Computed values

With PBEsol, we obtain for the (110) surface plane of ordered Mg0.5Cd0.5Te (Pmn21) (11.9 Å film) an electron affinity χ of 3.8 eV. Calculations on Pd at the Ti position (Pd(Ti)) in anatase (TiO2) (10% Pd) with evGW0@r²SCAN yield a calculated maximum gap around the Fermi energy of 3.464 eV and a calculated energy gap between occupied and unoccupied states of 3.464 eV. In the lab, undoped TiO2 (anatase, I41/amd) shows a band gap of 3.2 eV (bulk value). With r2SCAN, we obtain for the (11-20) surface plane of CuPtNb (P-6m2) (10.8 Å film) an E_vac − E_F of 4.7 eV. Calculations on neutral H in an interstitial position (H(i)) in Ti2Ge (P4/nmm) (24-atom cell) with r2SCAN yield a largest displacement magnitude among host-lattice atoms of 0.058 Å. Calculations on a (100)-oriented slab of Fe10Si (about 10 Å thick) with PBEsol yield an E_vac − E_F of 4.1 eV. With HSEsol, we obtain for the (10-10) surface plane of FeV3Hf2 (P63/mmc) (8.9 Å film) (remark: doubtful: it includes the strain energy of another functional's geometry) a surface energy σ of 2.7 J/m^2. Calculations on the (11-20) surface plane of ScRbTe2 (P63/mmc) (4.3 Å film) with HISS+SOC yield an electron affinity χ of 2.6 eV. With r2SCAN, we obtain for TaCr2 (I41/amd) a mean atomic volume of 14 Å^3/atom. Measurements on TaCr2 (P63/mmc) find a volume of 14.11 Å³/atom (diffraction).